| formula | space group | system | functional | remark | high-frequency dielectric constant | lab value |
|---|---|---|---|---|---|---|
| w-AlN | - | structure relaxed with r2SCAN+D4 | r2SCAN | - | 4.19 | electronic permittivity = 4.6 |
| rock-salt SrS | Fm3̄m, no. 225 | - | PBE+D3 | - | 4.70 | electronic permittivity = 4.4 (rock-salt) |
| SmAlO₃ | Pnma, no. 62 | structure relaxed with r2SCAN+D4 | r2SCAN | - | 4.09 | - |
| rock-salt PbSe | - | - | HSE06 | - | 16.2 | electronic permittivity = 22.9 |
| layered perovskite Nd₂Ti₂O₇ | - | - | HSE06+D3 | - | 4.70 | - |
| zinc-blende CdTe | F-43m | - | r2SCAN | - | 7.53 | electronic permittivity = 6.9 (298 K) |
| Ca₄PrO(BO₃)₃ | Cm, no. 8 | - | PBEsol | - | 3.29 | - |
| α-GaTe | - | - | r²SCANh | - | 7.41 | electronic permittivity = 6.2 |
| pyrite FeS₂ | Pa3̄, no. 205 | - | r2SCAN | - | 15.1 | electronic permittivity = 21.32 (infrared reflectivity oscillator fit) |
| orthorhombic perovskite TbFeO₃ | - | - | PBE+U | - | 6.31 | electronic permittivity = 4.81 (orthorhombic perovskite, single crystal, along c, 300 K, infrared reflectivity fit) |
| calcite (CaCO₃) | - | - | PBE+D3 | - | 2.75 | electronic permittivity = 2.17 (along c, infrared reflectance) |
| chalcopyrite-type ZnSiP₂ | - | - | r2SCAN | - | 9.38 | electronic permittivity = 9.6 (in the basal plane) |
| 3R-CuAlO₂ | - | based on the r2SCAN crystal structure | PBEsol | on the structure from r²SCAN | 5.77 | electronic permittivity = 3.6 (single crystal, along c, refractive index from interference fringes) |
| rock-salt NaCl | Fm-3m | - | PBE0 | - | 2.37 | electronic permittivity = 2.25 (table mostly at 300 K) |
| Ba₂ZnSi₂O₇ | C2/c, no. 15 | structure relaxed with r2SCAN+D4 | r2SCAN | - | 3.00 | - |
| BaZnF₄ | Cmc2₁, no. 36 | - | revPBE | - | 2.42 | - |